DFT results

When unstrained Li3Bi (Fm-3m) is measured, the band gap is 0.7 eV (thermal gap). With B1WC, we obtain for lithium bismuthide in P6$_{3}$/mmc (constrained to the Li$_{3}$Sb lattice) a computed VBM–CBM gap of 0.94 eV.

With HSE, we obtain for AlSiCN in P3m1 (under biaxial strain of +2.4% in the (0001) plane) a computed VBM–CBM gap of 4.64 eV.

In the lab, unstrained ZnO (P63mc) shows a band gap of 3.34 eV. With r2SCAN50, we obtain for rocksalt zinc oxide (uniaxial [001] strain of +1%, laterally clamped) a computed VBM–CBM gap of 6.54 eV.

Calculations on Ba2CaSeO6 in Fm-3m with PBE0 yield a computed VBM–CBM gap of 5.24 eV.

Calculations on intermetallic WTi$_{2}$Al in P4$_{2}$/mmc (constrained to the WMo$_{2}$Al lattice) with r2SCAN-L yield a computed VBM–CBM gap of 0.00 eV.

With HSE06+D3(BJ), we obtain for SiSSe in Cmmm (under 4 GPa pressure) a computed VBM–CBM gap of 2.61 eV.

In the lab, V3Re (A15, Pm-3n) shows a band gap of 0 eV (a metal, no gap). Calculations on intermetallic V$_{3}$Re in P4/mmm with HSE yield a computed VBM–CBM gap of 0.00 eV.

Calculations on GeAs2Te4 in R-3m (+1.2% biaxial strain in the (0001) plane) with r2SCAN+rVV10+SOC (remark: doubtful: the gap is so narrow that the bands may be crossed or inverted) yield a computed VBM–CBM gap of 0.14 eV.

With HSE, we obtain for Mg4SSeTe2 in P3m1 a computed VBM–CBM gap of 2.51 eV.

Calculations on palladium ruthenium fluoride (PdRuF$_{6}$) in R$\bar{3}$ (under biaxial strain of -1% in the (0001) plane) with PBEsol+DMFT yield a computed VBM–CBM gap of 1.70 eV.

With HSE, we obtain for calcium praseodymium sulfide (CaPr$_{2}$S$_{3}$) in P$\bar{3}$m1 a computed VBM–CBM gap of 0.00 eV.

With rSCAN, we obtain for AlSiP in P3m1 (under biaxial strain of -1.5% in the (0001) plane) a computed VBM–CBM gap of 1.12 eV.

Calculations on barium lutetium oxide (Ba$_{2}$Lu$_{2}$O$_{5}$) in P4/mmm (under 12 GPa pressure) with HSE yield a computed VBM–CBM gap of 3.51 eV.

Calculations on RbBaSrO6Cl in R3m with GW (G0W0 from PBE) yield a computed VBM–CBM gap of 3.21 eV.

Calculations on Rb$_{2}$PdOSe in Imm2 ([010], [001] shear strain component = +1.8%) with r²SCAN yield a computed VBM–CBM gap of 1.19 eV.

Calculations on intermetallic TaCoCuAl in F$\bar{4}$3m with WC (remark: doubtful: the gap is so narrow that the bands may be crossed or inverted) yield a computed VBM–CBM gap of 0.04 eV.

Calculations on thallium gallium aluminum arsenide (TlGa$_{3}$Al$_{2}$As$_{6}$) in P3m1 with HISS yield a computed VBM–CBM gap of 0.98 eV.

In experiments on MgO (Fm-3m), the band gap is 7.8 eV (direct). Calculations on magnesium oxide in F$\bar{4}$3m with DD-r2SCANH yield a computed VBM–CBM gap of 7.09 eV.

Calculations on Rb2PdSeS in C2/m with SCAN+rVV10 yield a computed VBM–CBM gap of 1.26 eV.

With r²SCAN, we obtain for Cd$_{2}$Zn$_{3}$S$_{3}$Te$_{2}$ in R3m a computed VBM–CBM gap of 0.18 eV.

With HSE, we obtain for BaSeBr in Immm (uniaxial strain ε = -3% along [010]) a computed VBM–CBM gap of 2.45 eV.

In the lab, MoSSe (P3m1) shows an optical gap of 1.68 eV (film, 1 layer, photoluminescence). Calculations on 3R-MoSSe (under biaxial strain of +0.75% in the (0001) plane) with GW (G0W0 from HSE06) (remark: doubtful: the step to a band edge, which was taken from another method's bands, may not hold here) yield a computed VBM–CBM gap of 1.33 eV.

Calculations on fergusonite lutetium niobate with r²SCAN yield a computed VBM–CBM gap of 4.09 eV.

Calculations on intermetallic MnRu$_{3}$Ga$_{2}$ in P$\bar{3}$m1 with r2SCAN+SOC yield a computed VBM–CBM gap of 0.00 eV.